Calculated properties

CrAs in I41md | SevenNet-0 (machine-learned potential) | formation energy per atom: -0.10 eV per atom
Ni5Cu5Co2 in C2/m | PET-OMat-S (machine-learned potential) | cell volume per atom: 11.2 Å3/atom
hcp Al in P63/mmc, -0.8% uniaxial strain along [0001] | OFR2 | near-Fermi-level density of states (DOS, window half-width ≈ 0.2 eV): 0.414 states/eV per atom | average Fermi velocity: 14.34 10⁵ m/s
Y6ScInN8 in P2/m, -1% biaxial strain in the (100) plane | r²SCAN | a-axis lattice constant: 5.962 Å | cell parameter along the b axis: 3.381 Å | c lattice constant: 11.13 Å | density ρ: 6.046 g/cm^3 | average distance from each atom to its closest neighbor: 2.375 Å | shortest Sc–X distance (X in the first shell): 2.310 Å
SnKAs in P63mc | rSCAN | calculated minimum direct band gap: 0.662 eV
CoRhScSi2 in C2, uniaxial [100] strain of +1% | r²SCAN | cell volume per atom: 14.5 Å3/atom
ordered In0.6Ga0.4N in I-4m2 | SevenNet-l3i5 (machine-learned potential) | K0: 142 GPa
CrVCo4Al2 in R-3m | r²SCAN (remark: doubtful: it includes the strain energy of another functional's geometry) | formation energy per atom: -0.36 eV per atom
rock-salt CeN, biaxially strained by -1% in the (111) plane | r²SCAN (remark: doubtful) | near-Fermi-level density of states (DOS, window half-width ≈ 0.2 eV): 1.140 states/eV per atom
MnLi2Cl4 in I-4 | SCAN (remark: doubtful) | effective mass of electrons: 6.83 m_0
FeNbAs in P-62m | WC (remark: not the ground state; doubtful: it includes the strain energy of another functional's geometry) | formation energy per atom: -0.48 eV per atom
La2Y3PdPt in P-1, -0.75% biaxial strain in the (001) plane | PET-OMat-S (machine-learned potential) | cell volume per atom: 28.2 Å3/atom
BiSe2 in C2/m, uniaxial [010] strain of -1.2% | HSE06+D3 | distance from Bi to its farthest first-shell neighbor: 2.982 Å | mean lateral strain ε_lat: 0.251 %
Cd4GeSiO8 in P2/m | HSE06 | density ρ: 7.184 g/cm^3 | average distance from each atom to its closest neighbor: 1.974 Å | a-axis lattice constant: 5.468 Å | cell parameter along the b axis: 2.974 Å | c lattice constant: 9.643 Å | cell angle beta (conventional cell): 90.56 deg
In2CuNi2 in P-3m1 | PBEsol | formation energy per atom: -0.08 eV per atom
ordered Ta0.1Nb0.9 in P4/mmm, under biaxial strain of +2% in the (001) plane, other dimensions fixed | MACE-MPA-0 (machine-learned potential) | energy relative to the unstrained structure: 15.19 meV atom⁻¹ | mean in-plane stress σ∥ (positive = tensile): 6.280 GPa
hcp Ru in P63/mmc, +3.38% shear strain between [1-100] and [0001] | PBEsol+DMFT | largest long-lived d-shell local moment in the paramagnetic state: 0.052 μ_B | maximum short-time (τ = 0) d-shell moment: 1.585 μ_B | ratio of the quasiparticle effective mass to the band mass: 1.185
MgSc2Sn2 in P4/mbm | PBEsol | formation energy per atom: -0.56 eV per atom
MgSnCSe in Amm2 | MACE-MPA-0 (machine-learned potential) | cell volume per atom: 20.9 Å3/atom
NbRu5Si4 in P4/mmm | PBEsol | cell volume per atom: 12.9 Å3/atom
C14H16N2O6 in P-1, at p = 4 GPa | r2SCAN+D3(BJ) | cell volume per atom: 7.3 Å3/atom [experiment: C14H16N2O6 (P-1) at ambient pressure: volume = 9.51 Å³/atom (298 K, diffraction)]
ReUB3 in P63/mmc, biaxially strained by +3.6% in the (0001) plane | mBEEF | cell volume per atom: 11.6 Å3/atom [experiment: unstrained ReUB3 (P63/mmc): volume = 11.40 Å³/atom (diffraction)]
AsSe2 in R-3m | rVV10 | cell volume per atom: 24.0 Å3/atom
Co2Nb in P63/mmc, under biaxial strain of +1.6% in the (0001) plane, other dimensions fixed | r²SCAN | near-Fermi-level density of states (DOS, window half-width ≈ 0.4 eV): 1.261 states/eV per atom | spin polarization ratio near the Fermi energy: -14.33 % | highest spin magnetic moment among all atomic sites: 1.691 μ_B
CuO2F in C2221, biaxially strained by -3% in the (001) plane | vdW-DF-C09 | near-Fermi-level density of states (DOS, window half-width ≈ 0.2 eV): 0.240 states/eV per atom | energy relative to the unstrained structure: 8.211 meV atom⁻¹ | mean in-plane stress σ∥ (positive = tensile): -4.612 GPa
Co2Ti4ScY in Pm | r²SCAN (remark: doubtful: the average over energy may be far from the value at the Fermi level itself, and can even change the other way) | near-Fermi-level density of states (DOS, window half-width ≈ 0.2 eV): 1.213 states/eV per atom
MoAsF6 in R-3 | r²SCAN | cell volume per atom: 14.0 Å3/atom
Ga2Sr in P6/mmm | r²SCAN | elastic tensor component C13: 19.04 GPa | elastic tensor component C33: 78.32 GPa | elastic tensor component C44: 30.78 GPa | VRH Poisson's ratio: 0.193 | vL (polycrystal): 4.490 km s⁻¹ | vt (polycrystal): 2.769 km s⁻¹
Ba3Fe2SnO9 in P-3m1 | M06-SX | net spin moment: 0.53 μ_B/atom
Sn2ZrSe6 in P-31m | SCAN (remark: doubtful: it includes the strain energy of another functional's geometry) | formation energy per atom: -0.67 eV per atom
Mo3Re2V2 in C2/m | HSE06 | near-Fermi-level density of states (DOS, window half-width ≈ 0.2 eV): 0.400 states/eV per atom
PuRh2Si2 in I4/mmm, +2% biaxial strain in the (100) plane | PBEsol (remark: not the ground state) | c lattice constant: 10.27 Å | density ρ: 10.27 g/cm^3 | average distance from each atom to its closest neighbor: 2.515 Å | shortest Si–X distance (X in the first shell): 2.372 Å | distance from Si to its farthest first-shell neighbor: 2.501 Å | lattice strain perpendicular to the (100) planes: -1.790 %